First-principles data

## t-selenium, +2% uniaxial strain along [0001]
r2SCAN+rVV10 results
volume per atom: 26.6 Å3/atom
measured: unstrained Se (P3121): volume 27.26 Å³/atom (diffraction)

## AlLaCu (P4/nmm)
optB88-vdW results
electronic DOS in a window of about ±0.2 eV centered on the Fermi energy: 0.717 states/eV per atom

## Hf2Mn3Ga (R-3m), -0.5% biaxial strain in the (0001) plane
DFT-LDA results
electronic DOS in a window of about ±0.2 eV centered on the Fermi energy: 0.981 states/eV per atom
strain energy per atom: 0.910 meV per atom
average in-plane stress (tensile positive): -1.973 GPa

## lithium zinc nitride (LiZnN) (F-43m), -0.5% uniaxial strain along [111]
PET-OMat-S+D3(BJ) (machine-learned potential) results
volume per atom: 9.5 Å3/atom
measured: unstrained LiZnN (F-43m): volume 9.67 Å³/atom (diffraction)

## chalcopyrite CdGeP2 (I-42d), -3% biaxial strain in the (110) plane, other dimensions held
DFT (PBEsol) results
strain energy per atom: 23.06 meV per atom
average in-plane stress (tensile positive): -5.923 GPa

## zinc-blende magnesium selenide, +3% biaxial strain in the (001) plane
DFT (PBEsol) results
remark: without LO-TO splitting
top zone-centre optical mode: 268 cm^-1

## Mg6TlGaN (F-43m)
DFT (PBEsol) results
electronic DOS in a window of about ±0.4 eV centered on the Fermi energy: 0.393 states/eV per atom
frequency of the highest optical mode at Γ in the computed cell: 450.6 cm^-1
enthalpy of mixing ΔH_mix from the Fm-3m end members Mg6Tl2N and Mg6Ga2N: 5.539 meV per atom
Hill-averaged shear modulus G_H: 28.14 GPa
isotropic Young's modulus in the Voigt–Reuss–Hill (VRH) scheme: 71.92 GPa
Poisson's ratio (Voigt–Reuss–Hill average): 0.278

## CuTa2Sb3 (P-4m2)
DFT (PBEsol) results
B_0: 142 GPa

## CdRhPdZn (F-43m)
OFR2 results
computed energy band gap: 0.00 eV

## Ga2Al2P3Sb (C2)
r2SCAN+D3(BJ) results
computed energy band gap: 1.41 eV

## Na2CaHfTe4 (P2/m), at 4 GPa
HSE06 hybrid DFT results
computed energy band gap: 0.66 eV

## W2TiSi2C5 (P3m1)
r2SCAN meta-GGA results
remark: without LO-TO splitting
top zone-centre optical mode: 805 cm^-1

## Co4MnNi3B4 (Amm2)
HSE06 hybrid DFT results
electronic DOS in a window of about ±0.4 eV centered on the Fermi energy: 0.214 states/eV per atom
spin polarisation near the Fermi level: -20.94 %
largest local spin magnetic moment μ_spin: 3.622 μ_B
enthalpy of mixing ΔH_mix from the Fmmm end members CoNiB and CoMnB: -54.09 meV per atom

## SnMo2S5Se (Cm)
DFT-LDA results
remark: doubtful: it includes the strain energy of another functional's geometry
E_f: -0.69 eV per atom

## TaPt8 (I4/mmm), +0.8% uniaxial strain along [100]
r2SCAN meta-GGA results
computed energy band gap: 0.00 eV

## Na2AgCl3 (Immm), +1% biaxial strain in the (001) plane
DFT (PBEsol) results
volume per atom: 21.5 Å3/atom

## Mg3HgZn4Te8 (P3m1)
HSE06 hybrid DFT results
computed minimum vertical band gap: 1.463 eV
directional harmonic mean hole mass ⟨1/m_h*⟩⁻¹: 0.333 m₀

## SrLa2TiO6 (R-3)
evGW0@r2SCAN results
computed energy band gap: 5.64 eV

## Mg3Sc2O6 (R3m)
DSH results
computed energy band gap: 6.04 eV

## Mo3W5 (Pmm2)
DFT (PBEsol) results
E_f: 0.09 eV per atom

## HfNbTi2N4 (I4/mmm)
DFT (PBEsol) results
softest optical mode frequency at q = 0 (negative if unstable): 159.8 cm^-1
300 K lattice-scattering resistivity in the basal plane: 26.44 uOhm cm
phonon-limited resistivity along the c axis at 300 K: 29.54 uOhm cm
electron-phonon interaction constant lambda: 1.225
electron MFP at 300 K: 2.271 nm

## In2Al2N3As (Pm)
r2SCAN meta-GGA results
density ρ: 5.385 g cm⁻³
mean nearest-neighbor separation: 2.077 Å
lattice parameter a: 5.892 Å
unit-cell parameter b: 3.441 Å
lattice parameter c: 6.094 Å
angle β between the conventional lattice vectors a and c: 90.85 degrees

## Ba2HfS2Te2 (I4/mmm)
MGGAC results
average electron effective mass: 0.31 m₀

## NaTlSSe (I212121)
DFT (PBEsol) results
remark: doubtful
average ε_∞: 6.286
static refractive index n(0) averaged over directions: 2.507